Formula & Symmetry & Case & Theory & Remark & Calculated min. direct gap [eV] & experimental value \\
\hline
Na$_{2}$PdC$_{2}$ & P$\bar{3}$m1, no. 164 & (11$\bar{2}$0) surface plane, 6.7 Å thin film & DFT-PBEsol & - & 0.532 & bulk Na2PdC2 (P-3m1): smallest direct gap 2.09 eV (powder, diffuse reflectance) \\
ScSbSe$_{2}$Te & R3m, no. 160 & nanosheet, number of layers: 2 & DFT (LDA) & doubtful: the gap is so narrow that the bands may be crossed or inverted & 0.052 & - \\
Al$_{3}$PAsSb & Imm2, no. 44 & - & DFT-HSE06 & - & 1.840 & - \\
ordered Cd$_{0.5}$Zn$_{0.5}$Te & R3m, no. 160 & (11$\bar{2}$0) surface plane, 4.4 Å thin film & PBE0@PBE & - & 3.623 & - \\
rock-salt YN & Fm-3m & (001) surface, 22.1 Å film & DFT-PBE & - & 0.174 & bulk YN (Fm-3m): smallest direct gap 1.45 eV (powder, optical absorption edge) \\
W$_{3}$S$_{5}$Se & Cm, no. 8 & nanosheet, 1L & HSE06@PBE & - & 2.372 & - \\
mercury selenide (HgSe) & - & (110)-cut slab, thickness ~9 Å, Te replacing the outermost Se atoms & WC & - & 0.479 & - \\
Ga2Ge2O7 & C2/c & (001) surface, 9.3 Å film & HSE06@PBE & - & 4.503 & - \\
ordered W$_{0.5}$Mo$_{0.5}$Te$_{2}$ & Pmmn, no. 59 & nanosheet, number of layers: 2 & HSE06@PBE & - & 1.489 & - \\
Ga2TeS & R3m & sheet, 2 layers & HSE06@PBE & - & 1.086 & - \\
SnSSe & P6$_{3}$mc, no. 186 & - & LDA+SOC & - & 0.724 & - \\
Ba$_{2}$CaB$_{2}$O$_{6}$ & C2/m, no. 12 & (100) surface plane, 8.4 Å thin film & HSE06@PBE & - & 4.487 & - \\
ordered Zr$_{0.5}$Ti$_{0.5}$O$_{2}$ & - & (100)-cut slab, thickness ~8 Å, S replacing the outermost O atoms & DFT-PBEsol & - & 2.719 & - \\
Sb$_{2}$Se$_{2}$Te & R3m, no. 160 & nanosheet, 1L & HSE06@PBE & - & 1.288 & - \\
zinc-blende SiGe & F-43m & (110) surface, 5.9 Å film, hydrogen-capped & DFT-HSE06 & - & 2.295 & - \\
RbLaCl4 & R-3m & - & PBE0@PBE & doubtful & 8.417 & - \\
Cd$_{3}$STe$_{2}$ & I$\bar{4}$m2, no. 119 & - & DFT-PBEsol & - & 0.368 & - \\
NbMoReS$_{6}$ & Cm, no. 8 & - & r2SCAN+D3(BJ) & - & 1.087 & - \\
InGaAlP$_{3}$ & P3m1, no. 156 & (11$\bar{2}$0) surface plane, 8.0 Å thin film & PBE0@PBE & - & 3.017 & - \\
Hf$_{2}$S$_{3}$O & P2$_{1}$, no. 4 & - & HSE06@PBE & - & 2.586 & - \\
PtNiO$_{4}$ & C2/m, no. 12 & nanosheet, number of layers: 2 & vdW-DF-C09 & - & 0.537 & - \\
ScAgS$_{2}$ & R3m, no. 160 & - & DFT-PBEsol & - & 1.804 & - \\
ZrSSe & C2/m, no. 12 & nanosheet, number of layers: 2 & DFT-PBE & - & 0.602 & - \\
lithium hexafluoroplatinate(IV) (Li$_{2}$PtF$_{6}$) & P4$_{2}$/mnm, no. 136 & - & RPBE & - & 2.609 & - \\
HfSSe & P3m1 & sheet, 5 layers & DFT-r2SCAN & - & 1.747 & - \\
AgCuI$_{2}$ & P2$_{1}$/m, no. 11 & nanosheet, number of layers: 2 & HSEsol & - & 2.602 & - \\
Mg$_{2}$ZnO$_{3}$ & Immm, no. 71 & (001) surface plane, 13.6 Å thin film & HSE06@PBE & - & 3.067 & - \\
AlB$_{3}$N$_{3}$P & Cm, no. 8 & (010) surface plane, 4.2 Å thin film & vdW-DF-C09 & - & 0.624 & - \\
Sn2S3Se & Pm & sheet, 3 layers & DFT-HSE06 & - & 1.652 & - \\
wurtzite ZnSe & P63mc & - & DFT-PBE & - & 1.405 & band gap 2.83 eV (wurtzite, 300 K, direct) \\
rock salt magnesium sulfide & Fm$\bar{3}$m, no. 225 & (001) surface plane, 7.8 Å thin film & RPBE+D3 & - & 3.378 & - \\
magnesium oxide (MgO) & Fm$\bar{3}$m, no. 225 & (001) surface plane, 12.7 Å thin film & DFT-HSE06 & - & 4.955 & bulk MgO (Fm-3m): band gap 7.7 eV (approximate) \\